We ran HISS+SOC on rhombohedral CoAgBi6 [#148] (same cell size and shape as CoAgSn6) and found that its electronic density of states near the Fermi level (within about 0.2 eV) is 0.470 states/eV per atom. We ran PBEsol+D3(BJ) on Li3AgI4 [Pc] and found that its electron effective mass is 0.31 m₀. When rhombohedral V4TiC5 [#166] (under an applied pressure of 3 GPa) is calculated with DFT-LDA, the electronic density of states near the Fermi level (within about 0.2 eV) is 0.427 states/eV per atom. When monoclinic C4H9Cl2F3O3PSeSb [#14] (same cell size and shape as C4H9Cl2F3O3PSSb) is calculated with r²SCAN+D3(BJ)-ATM, the theoretical band gap is 3.72 eV. Experiment gives unstrained MgCdC2O6 (R-3) a volume of 10.30 Å³/atom (diffraction). We ran GGA-PBEsol on cadmium dolomite (MgCdC2O6) (uniaxial strain ∥ [11-20]: -4.5%) and found that its average volume per atom is 10.2 A^3/atom. We ran rMS-RPBEl on trigonal Ni4Cu5Al3 [#156] and found that its electronic density of states near the Fermi level (within about 0.4 eV) is 0.463 states/eV per atom. In experiments on unstrained AgGaO2 (3-layer polytype, R-3m), a = 2.991, c = 18.555 Å (powder XRD). We ran HSE06 hybrid DFT on alpha-silver gallium oxide [#166] (uniaxial strain ∥ [0001]: +0.8%) and found that its cell parameter a is 2.997 Å, its c is 18.72 Å, its ρ_calc is 7.169 g/cm3, its average nearest-neighbor distance is 2.030 Å, its d_min(Ag–first shell) is 2.111 Å and its largest Ag–ligand distance in the first coordination shell is 2.111 Å. In experiments on In2O3 (Ia-3) at ambient pressure, the optical gap is 3.7 eV (roughly, the onset of strong absorption, above a weak onset, at an unstated temperature). We ran HSE06 hybrid DFT on In2O3 [C2/m] (at 8 GPa) and found that its theoretical band gap is 2.33 eV. When SrMg2O3 [Immm] is calculated with GGA-PBEsol, the directional harmonic mean hole mass ⟨1/m_h*⟩⁻¹ is 0.856 m₀. We ran rev-vdW-DF2 on trigonal NbSn2PtTe8 [#156] and found that its formation energy is -0.21 eV atom⁻¹. When rhombohedral C6H18Cr2N12 [#148] (under an applied pressure of 2 GPa) is calculated with DFT-LDA (remark: doubtful), the electron effective mass is 4.20 m₀. We ran GGA-PBEsol on orthorhombic Ca4Pd4AlCd [#47] and found that its average volume per atom is 21.7 A^3/atom. In experiments on unstrained SiSe2 (phase not stated), the band gap is 2.4 eV. When monoclinic silicon diselenide [#14] (same cell size and shape as SiS2) is calculated with r2SCAN meta-GGA, the theoretical band gap is 2.00 eV. When hexagonal Y3Au2Pd3 [#189] is calculated with GGA-PBEsol, the formation energy is -0.87 eV atom⁻¹. When hexagonal CaBi2ZrO6 [#187] is calculated with GGA-PBEsol, the directional harmonic mean hole mass ⟨1/m_h*⟩⁻¹ is 1.265 m₀. We ran GW (G₀W₀@r²SCAN) on monoclinic Ge4Se3Te [#6] (uniaxial strain ∥ [010]: -1.6%) and found that its theoretical direct band gap is 1.237 eV. When tetragonal Mg2Nb2Sc [#139] (same cell size and shape as Mg2Hf2Sc) is calculated with r2SCAN meta-GGA, the electronic density of states near the Fermi level (within about 0.2 eV) is 0.711 states/eV per atom, the G_H is 30.57 GPa, the E_VRH is 76.65 GPa, the elastic stiffness constant C11 is 112.6 GPa, the elastic stiffness constant C12 is 8.43 GPa and the elastic stiffness constant C13 is 44.52 GPa. When trigonal HfV3Mg2C2 [#156] is calculated with PET-OMat-S (machine-learned potential), the compression modulus is 100 GPa. When CuMoO4 [C2/c] is calculated with r2SCAN meta-GGA, the avg. NN distance at the Cu site (2 neighbors) is 1.920 Å. When rhombohedral carbon disulfide [#167] (under an applied pressure of 1 GPa) is calculated with HSE06+D3, the theoretical band gap is 3.78 eV. When rhombohedral VGaO2 [#166] is calculated with AM05, the electronic density of states near the Fermi level (within about 0.2 eV) is 0.663 states/eV per atom and the mean Fermi velocity ⟨v_F⟩ is 3.030 10⁵ m/s. When K2InH5 [P4/mmm] is calculated with r2SCAN meta-GGA, the average volume per atom is 17.7 A^3/atom. When cubic WCo4Pt [#216] is calculated with GGA-PBEsol, the lowest zone-centre optic mode frequency (negative when imaginary) is 82.32 cm-1. We ran r²SCAN+rVV10 on CuMn2NbO6 [R3] and found that its formation energy is -2.11 eV atom⁻¹. When cubic RbKZnSe [#216] is calculated with SevenNet-0 (machine-learned potential) (remark: without LO-TO splitting), the ω_max(Γ) is 96 cm-1. We ran HSE06 hybrid DFT on hexagonal PtCoAl [#194] (remark: doubtful) and found that its compression modulus is 164 GPa. When orthorhombic Cd2HfZrN4 [#74] (ordered, space group Imma, 46% unlike pairs) is calculated with r2SCAN meta-GGA, the average volume per atom is 12.8 A^3/atom. Experimentally, unstrained LiTaO3 (R3c) has a smallest direct gap of 4.9 eV (298 K). We ran HSE12s on paraelectric lithium tantalate (+2.25% shear deformation between [0001] and [1-100]) and found that its theoretical direct band gap is 5.036 eV. When tetragonal Ti6CoPt [#139] ((001) in-plane biaxial strain of +1%) is calculated with MS-PBEl (remark: doubtful: the average over energy may be far from the value at the Fermi level itself, and can even change the other way), the electronic density of states near the Fermi level (within about 0.2 eV) is 1.227 states/eV per atom. When cubic Li2CdTl [#216] is calculated with DFT-LDA, the electronic density of states near the Fermi level (within about 0.2 eV) is 0.243 states/eV per atom and the mean Fermi velocity ⟨v_F⟩ is 11.29 10⁵ m/s. We ran GGA-PBEsol on tetragonal Mo2Au [#139] and found that its average volume per atom is 15.7 A^3/atom. When tetragonal Ag4Cu3Al [#139] is calculated with GGA-PBEsol, the average volume per atom is 14.4 A^3/atom.